Simulation summary

[r2SCAN with independent particles and G0W0's gap] CaF2 (Fm-3m), on the r2SCAN structure: optical permittivity ε_opt = 2.02 [lab value: electronic permittivity = 2.05 (fluorite, 300 K, FT-IR reflectivity and transmittance with Lorentz fit)]
[hybrid DFT (HSE06)] thortveitite-type Mn2P2O7, r2SCAN+D3 geometry (remark: on the structure from r²SCAN+D3): optical permittivity ε_opt = 2.92
[DFT-LDA] BiCu3O2(SeO3)2Cl (Pmmn): optical permittivity ε_opt = 9.10
[B3LYP] cubic BaF2 (Fm-3m): optical permittivity ε_opt = 2.17 [lab value: electronic permittivity = 2.18]
[DFT (PBEsol)] CdTe: optical permittivity ε_opt = 9.06 [lab value: electronic permittivity = 7.3 (single crystal, 293 K, polished on pitch, infrared reflectivity)]
[revPBE+D3] Ruddlesden-Popper Sr2TiO4: optical permittivity ε_opt = 4.95 [lab value: electronic permittivity = 4.5 (powder, infrared reflectivity fit)]
[HSE06+D3] sillenite Bi12GeO20: optical permittivity ε_opt = 5.44
[DFT-LDA] SrGeO3 (Pm-3m): optical permittivity ε_opt = 4.68
[B3LYP] zinc-blende GaP (F-43m): optical permittivity ε_opt = 9.19 [lab value: electronic permittivity = 9.11]
[RPBE] montebrasite (LiAl(PO4)(OH)): optical permittivity ε_opt = 2.72
[r2SCAN+D3] paraelectric SbSI (Pnma): optical permittivity ε_opt = 8.94 [lab value: SbSI (phase not stated): electronic permittivity = 10 (along c, 295 K)]
[HSEsol] cubic NaBa4Sb3O12 (Im-3m, cubic): optical permittivity ε_opt = 3.82
[BLYP] monoclinic Ba(N3)2 (P21/m, monoclinic): optical permittivity ε_opt = 2.88
[DFT (PBE)] orthorhombic BaGd2ZnO5 (Pnma, orthorhombic): optical permittivity ε_opt = 4.81
[DFT (r2SCAN)] La2MgTiO6 (P21/c), on the r2SCAN+rVV10 structure: optical permittivity ε_opt = 4.82
[hybrid DFT (HSE06)] MgGa2S4 (C2/c), on the r2SCAN structure (remark: on the structure from r²SCAN): optical permittivity ε_opt = 5.00
[revPBE] geikielite (MgTiO3) (R-3): optical permittivity ε_opt = 4.67
[DFT (r2SCAN)] hexagonal Be3Al2Si6O18 (P6/mcc, hexagonal), geometry: r2SCAN-rVV10: optical permittivity ε_opt = 2.42
[revPBE] trigonal (NH4)6Sb4(SO4)3F12 (P3, trigonal) (remark: it relaxed far from the starting structure): optical permittivity ε_opt = 2.15
[PBE0] cubic Sc2O3 (Ia-3): optical permittivity ε_opt = 3.90 [lab value: electronic permittivity = 4 (from n squared)]
[RPBE] wulfenite (PbMoO4): optical permittivity ε_opt = 4.78
[DFT-LDA] KDP-type NH6AsO4: optical permittivity ε_opt = 2.66
[DFT (PBEsol)] monoclinic Bi4O3(BO3)2 (P21/c, monoclinic): optical permittivity ε_opt = 5.58
[DFT (r2SCAN)] C (Fd-3m), on the r2SCAN+rVV10 structure: optical permittivity ε_opt = 5.78 [lab value: electronic permittivity = 5.5 (diamond, 300 K)]